Simulation summary

r²SCAN run on Hf3Cu [P4/mmm] finished: lattice constant a = 3.149 Å, lattice constant c = 7.844 Å
r²SCAN run on brookite TiO2 [Pbca] finished: lattice constant a = 5.151 Å, lattice constant b = 9.195 Å, lattice constant c = 5.458 Å, density = 4.104 g/cm³, mean distance to the nearest neighbour = 1.889 Å, shortest distance between two atoms = 1.871 Å; vs measured: a = 5.138 Å (single crystal, 298 K, single-crystal X-ray diffraction, on the paper's own axes), density = 4.17 g/cm³ (brookite, given as relative density)
PBEsol run on MgRh2NiN [P4/mmm] finished: lattice constant a = 4.040 Å, lattice constant c = 3.726 Å
PBEsol run on Ge3SSeTe [Cm] finished: lattice constant a = 7.046 Å, lattice constant b = 3.958 Å, lattice constant c = 9.616 Å, density = 5.655 g/cm³, mean distance to the nearest neighbour = 2.618 Å, β of the conventional cell = 90.95 °
r²SCAN run on Ca2Al2O5 [Ima2], In substituting for Al (4-fold site), 1 in 8 finished: lattice constant a = 14.73 Å, lattice constant b = 5.387 Å, lattice constant c = 5.238 Å, mean distance from the doped site to its 4 nearest neighbours = 2.023 Å, change in volume per atom = 2.390 %
r²SCAN run on β-ferrous sulphate, Ga_Fe center, 1 of 8 replaced finished: lattice constant a = 8.691 Å, lattice constant b = 6.766 Å, lattice constant c = 4.791 Å, mean distance from the doped site to its 6 nearest neighbours = 2.005 Å, change in volume per atom = -0.610 %
r²SCAN run on LiNbO3 (LN) [Pm], P_O center (2-fold site), 1 of 18 replaced finished: lattice constant a = 3.822 Å, lattice constant b = 3.875 Å, lattice constant c = 4.466 Å, mean distance from the doped site to its nearest neighbour = 2.363 Å, change in volume per atom = 5.618 %
HSE06 run on SrSiV2O8 [P-3] finished: lattice constant a = 5.284 Å, lattice constant c = 6.618 Å, density = 3.587 g/cm³, mean distance to the nearest neighbour = 1.767 Å, shortest distance between two atoms = 1.625 Å
r²SCAN run on Ba2Bi [I4/mmm] finished: lattice constant a = 5.320 Å, lattice constant c = 19.27 Å
r²SCAN run on ilmenite-type nickel titanium oxide, Sc_Ni center, 1 of 8 replaced (remark: not the ground state) finished: lattice constant a = 5.040 Å, lattice constant c = 13.83 Å, mean distance from the doped site to its 6 nearest neighbours = 2.103 Å, change in volume per atom = 1.401 %
r²SCAN run on scheelite-type barium tungstate [I41/a], Ge_W center, 1 of 4 replaced finished: lattice constant a = 5.641 Å, lattice constant c = 12.68 Å, change in volume per atom = -0.313 %
r²SCAN run on Sr3CoZnO6 [R-3c], Cu_Zn center, 1 of 4 replaced (remark: doubtful) finished: lattice constant a = 9.502 Å, lattice constant c = 10.85 Å, mean distance from the doped site to its 6 nearest neighbours = 2.204 Å, change in volume per atom = 0.387 %
PBEsol run on Sr2Ag [C2/m] finished: lattice constant a = 14.01 Å, lattice constant b = 4.292 Å, lattice constant c = 9.356 Å, density = 4.168 g/cm³, mean distance to the nearest neighbour = 3.134 Å, β of the conventional cell = 126.7 °
r²SCAN run on InGaZnO4 (IGZO) [R3m], Cd_In center, 1 of 4 replaced finished: lattice constant a = 3.318 Å, lattice constant c = 25.77 Å, mean distance from the doped site to its 6 nearest neighbours = 2.264 Å, change in volume per atom = 0.501 %
HSE06 run on delafossite YCuO2 [R-3m], Si_O center, x_Si = 3.12% finished: lattice constant a = 3.539 Å, lattice constant c = 17.30 Å, mean distance from the doped site to its nearest neighbour = 2.031 Å, change in volume per atom = 2.005 %
r²SCAN run on CrAl3 [I4/mmm], W_Cr center, 1 of 8 replaced finished: lattice constant a = 3.816 Å, lattice constant c = 8.087 Å, mean distance from the doped site to its 12 nearest neighbours = 2.759 Å, change in volume per atom = 0.241 %
HSE06 run on Cd5SSe3Te [Cm] finished: lattice constant a = 7.560 Å, lattice constant b = 4.365 Å, lattice constant c = 18.03 Å
r²SCAN run on AgHS [Ama2], P_S center, 1 of 8 replaced finished: lattice constant a = 6.117 Å, lattice constant b = 6.025 Å, lattice constant c = 5.762 Å, mean distance from the doped site to its nearest neighbour = 1.417 Å, change in volume per atom = -0.779 %
r²SCAN run on Ta2Se, two-dimensional structure finished: lattice constant a = 3.374 Å, height between the outermost atoms = 7.217 Å
r²SCAN run on Sc5Pt4Sn [P4/mmm], Hf substituting for Sc (site 3 of 3), 1 in 20 finished: lattice constant a = 3.281 Å, mean distance from the doped site to its 13 nearest neighbours = 3.099 Å, change in volume per atom = -0.009 %
PBEsol run on VNi12Ga3 [P4/mmm] finished: lattice constant a = 3.524 Å, lattice constant c = 14.06 Å
r²SCAN run on Sn2SiGe3 [Pmm2], Bi_Ge center (next to 2 Ge and 2 Si), 1 of 12 replaced finished: lattice constant a = 4.244 Å, lattice constant b = 12.81 Å, lattice constant c = 5.988 Å, mean distance from the doped site to its 4 nearest neighbours = 2.753 Å, change in volume per atom = 3.905 %
r²SCAN run on InAl2BP4 [Pm] finished: lattice constant a = 6.592 Å, lattice constant b = 3.766 Å, lattice constant c = 6.657 Å
PBEsol run on Ti2CoGa [P4/mmm] finished: lattice constant a = 2.762 Å, lattice constant c = 7.276 Å
r²SCAN run on LaMoN2 [P4/mmm] finished: lattice constant a = 4.040 Å, lattice constant c = 3.529 Å, density = 7.580 g/cm³, mean distance to the nearest neighbour = 2.185 Å, mean distance from Mo to its 4 nearest neighbours = 2.020 Å
r²SCAN run on MoNiAu2 [P4mm], Cu_Au center (next to 8 Au and 4 Mo), 1 of 16 replaced (remark: doubtful: the cells may differ in a second way, such as a distortion that only some of them made, so their differences needn't come from the stated change) finished: lattice constant a = 2.759 Å, lattice constant c = 7.898 Å, mean distance from the doped site to its 12 nearest neighbours = 2.812 Å, change in volume per atom = -0.805 %
r²SCAN run on LaScPd6 [P4/mmm], Au substituting for Pd (next to 8 Pd and 4 Sc), 1 in 24 finished: lattice constant a = 4.113 Å, lattice constant c = 8.121 Å, mean distance from the doped site to its 12 nearest neighbours = 2.857 Å, change in volume per atom = 0.360 %
HSE06 run on CsIO3 [Pmn21], Ti substituting for I, 1 in 6 finished: lattice constant a = 6.791 Å, lattice constant b = 4.526 Å, lattice constant c = 6.768 Å, mean distance from the doped site to its 3 nearest neighbours = 1.782 Å, change in volume per atom = -2.562 %
r²SCAN run on HfTaGe [I4/mmm], Pb_Ge center, 1 of 10 replaced finished: lattice constant a = 3.876 Å, lattice constant c = 14.80 Å, mean distance from the doped site to its 9 nearest neighbours = 2.903 Å, change in volume per atom = 1.758 %
r²SCAN run on Ti3Zn2Ga [Cmmm] finished: lattice constant a = 4.005 Å, lattice constant b = 12.02 Å, lattice constant c = 3.806 Å, density = 6.237 g/cm³, mean distance to the nearest neighbour = 2.753 Å, shortest distance between two atoms = 2.749 Å
PBEsol run on Ni2In3 [P-3m1], Lu_In center (11-fold site), 1 of 18 replaced finished: lattice constant a = 4.358 Å, lattice constant c = 5.318 Å, mean distance from the doped site to its 11 nearest neighbours = 2.913 Å, change in volume per atom = 0.981 %
rev-vdW-DF2 run on TiMoS2Te2 [P-6m2] finished: lattice constant a = 3.436 Å, lattice constant c = 12.69 Å